{"compound": "full-Heusler TaFe₂Al", "space_group": "Fm-3m", "method": "r²SCAN", "mean atomic volume [Å³/atom]": 12.6}
{"compound": "LaFeGa5", "space_group": "P4/mmm", "method": "r²SCAN", "remark": "not the ground state; doubtful", "mean atomic volume [Å³/atom]": 18.6}
{"compound": "ScTiPtGa", "space_group": "P4mm", "method": "GGA-PBEsol", "mean atomic volume [Å³/atom]": 16.3}
{"compound": "VTiSiC₃", "space_group": "P3m1", "system": "P = 3 GPa", "method": "r²SCAN", "mean atomic volume [Å³/atom]": 11.4}
{"compound": "NaAsSe₂", "space_group": "R3m", "method": "LDA", "mean atomic volume [Å³/atom]": 22.1, "measured": "NaAsSe2 (Pc): volume 25.47 Å³/atom (100 K, diffraction)"}
{"compound": "Sr2LuBiO6", "space_group": "Fm-3m", "method": "SevenNet-l3i5+D3(BJ) (machine-learned potential)", "mean atomic volume [Å³/atom]": 15.0}
{"compound": "Sn₆S₂Se₃Te", "space_group": "P2/m", "method": "r2SCAN+rVV10", "mean atomic volume [Å³/atom]": 26.6}
{"compound": "Ti₄Co₇Ni", "space_group": "P2/m", "method": "PET-OMat-S (machine-learned potential)", "mean atomic volume [Å³/atom]": 12.3}
{"compound": "TiPdNiSi", "space_group": "F-43m", "method": "AM05", "mean atomic volume [Å³/atom]": 13.1}
{"compound": "PbSe₂", "space_group": "I4/mcm", "method": "optB88-vdW", "mean atomic volume [Å³/atom]": 28.7}
{"compound": "CoNi₂Cu₃Sn₆", "space_group": "R-3", "method": "MACE-MPA-0 (machine-learned potential)", "mean atomic volume [Å³/atom]": 18.3}
{"compound": "YSi2TaO8", "space_group": "I-4m2", "method": "LDA", "mean atomic volume [Å³/atom]": 10.8}
{"compound": "TlBiF₄", "space_group": "R-3m", "method": "WC", "mean atomic volume [Å³/atom]": 18.0}
{"compound": "CsTlTaSI₅", "space_group": "Imm2", "method": "rMS-RPBEl", "remark": "doubtful: it relaxed to a cell whose proportions differ from the given one's by over 8%", "mean atomic volume [Å³/atom]": 54.3}
{"compound": "MoNb2W3", "space_group": "P4/mmm", "method": "HSE06", "mean atomic volume [Å³/atom]": 16.3}
{"compound": "Ga₂Al₂BSb₅", "space_group": "R3m", "method": "PET-OMAD-S (machine-learned potential)", "mean atomic volume [Å³/atom]": 26.5}
{"compound": "Ti2NiAl8", "space_group": "P4/mmm", "method": "GGA-PBEsol", "mean atomic volume [Å³/atom]": 15.2}
{"compound": "Y3PdZn2", "space_group": "P-3m1", "method": "OFR2", "mean atomic volume [Å³/atom]": 21.5}
{"compound": "Mg4ZnO5", "space_group": "I4/m", "system": "+1% biaxial strain in the (100) plane", "method": "GGA-PBEsol", "mean atomic volume [Å³/atom]": 9.5}
{"compound": "ScAlGe", "space_group": "Cmcm", "method": "GGA-PBEsol", "mean atomic volume [Å³/atom]": 17.6}
{"compound": "Sc₂Cu₂Zn", "space_group": "Immm", "method": "r²SCAN", "mean atomic volume [Å³/atom]": 16.7}
{"compound": "Cu₂ZnAl₂Se₅", "space_group": "Cm", "method": "MACE-MPA-0 (machine-learned potential)", "mean atomic volume [Å³/atom]": 22.5}
{"compound": "layered perovskite Sr₂TiO₄", "system": "+1% (110) biaxial strain", "method": "rigid-ion Morse (force field)", "mean atomic volume [Å³/atom]": 14.0, "measured": "unstrained Sr2TiO4 (I4/mmm): volume 13.58 Å³/atom (diffraction)"}
{"compound": "InGa2BN4", "space_group": "Pm", "method": "MACE-MPA-0 (machine-learned potential)", "mean atomic volume [Å³/atom]": 11.0}